Hg₄SrBiAs [R3m, No. 160], 1 + 1 superlattice | PET-OMAD-S (machine-learned potential) | mean atomic volume 26 Å³ per atom
CaLaCu₂Si₂Ge₂ [Amm2, No. 38], 1 + 1 superlattice | HSE06 | density of states within about 0.4 eV of the Fermi energy 0.240 states/eV per atom
ordered Mo₁.₅W₁.₅Si [R32, No. 155], 1 + 1 superlattice | vdW-DF3-opt1 | E_form -0.2 eV atom⁻¹
PtAuAl [Cmmm, No. 65], 1 + 1 superlattice | HSE06 | mean atomic volume 15 Å³ per atom
SnAt₂, 2D sheet, two layers, parallel, At over At | rVV10 | interlayer binding energy of the bilayer 0.188 J/m2
alpha-ZrSi [Pnma] | r2SCAN | unit-cell parameter a 7.007 Å | b-axis lattice constant 3.793 Å | unit-cell parameter c 5.316 Å | density 5.609 g/cm³ | mean distance to the closest neighbouring atom 2.601 Å | mean Si–neighbor distance (9 nearest neighbors) 2.717 Å [lab value: a = 6.968, b = 3.778, c = 5.291 Å (diffraction, on the paper's own axes), density 5.56 g/cm³ (B27 orthorhombic)]
ZrVTe₄ [P3̄m1, No. 164], 1 + 1 superlattice | r²SCAN+D3(BJ) | density of states within about 0.4 eV of the Fermi energy 0.566 states/eV per atom | DOS spin polarization near EF 54.44 % | largest local magnetic moment (spin contribution) 1.727 μB
V₂Ru₃Ge₂ [R3m, No. 160] | vdW-DF2 (remark: doubtful: it includes the strain energy of another functional's geometry) | E_form -0.1 eV atom⁻¹
Ag₂Au [P3̄m1, No. 164] | PBEsol | density of states within about 0.4 eV of the Fermi energy 0.264 states/eV per atom
ZrNbC [P3̄m1, No. 164], 4 + 4 superlattice | r2SCAN | E_form -0.7 eV atom⁻¹
ordered Ba₀.₅Sr₀.₅MgCoGa₂ [P4/mmm, No. 123], 1 + 1 superlattice | SOGGA | calculated electronic band gap 0.0 eV
A-type La₂O₃ | TPSS (remark: doubtful) | harmonic mean of the directional hole effective masses 1.963 mₑ
CdCoNiIn [F-43m] | PET-OMat-S (machine-learned potential) (remark: not the ground state) | polycrystalline shear modulus in the Voigt-Reuss-Hill approximation 37.47 GPa | Hill-averaged Young's modulus 101.2 GPa | elastic stiffness c11 129.7 GPa | elastic stiffness c12 104.3 GPa | elastic stiffness c44 74.36 GPa | highest phonon frequency at q = 0 for the cell used in the calculation 192.9 1/cm
perovskite KTaO₃ | PBEsol (remark: doubtful: two programs disagree under PBEsol) | average electron effective mass 0.38 mₑ [lab value: electron mass 0.69 m_e (perovskite)]
LaAmI₆ [P6̄, No. 174], 1 + 1 superlattice | r2SCAN | mean atomic volume 40 Å³ per atom
ZrGeO₄ [I4₁/amd, No. 141] | MACE-MPA-0 (machine-learned potential) | bulk modulus 188 GPa [lab value: ZrGeO4 (I41/a): bulk modulus 238 GPa (high-pressure angle-dispersive powder X-ray diffraction)]
TiS [P6̄m2, No. 187] | PBEsol | mean atomic volume 14 Å³ per atom [lab value: TiS (R-3m): volume 14.86 Å³/atom (diffraction)]
AlVO₄ [Fd3̄m, No. 227] | LDA | average electron effective mass 2.68 mₑ
HfTiWAl2Ga [P2/m], 2 + 2 superlattice | PBEsol | Debye characteristic temperature from elastic data 423.2 K
Fe₃Co₂Ir₂Cu [P4mm, No. 99], 1 + 1 superlattice | LDA | density of states within about 0.4 eV of the Fermi energy 1.014 states/eV per atom | DOS spin polarization near EF -8.66 % | largest local magnetic moment (spin contribution) 2.725 μB
NaSrSb [F-43m] | PET-MAD-S 1.6 (machine-learned potential) | bulk modulus 26 GPa
CaMnO₂ [Pmmn, No. 59], 2 + 2 superlattice | HSE06 | net magnetization 1.2 Bohr magnetons per atom
Ni₂GaSnAl [P2/c, No. 13], 2 + 2 superlattice | HSE12s | mean atomic volume 15 Å³ per atom
MnMoCo₂Ni₄ [P4/mmm, No. 123], 1 + 1 superlattice | PBEsol+SOC | net magnetization 0.6 Bohr magnetons per atom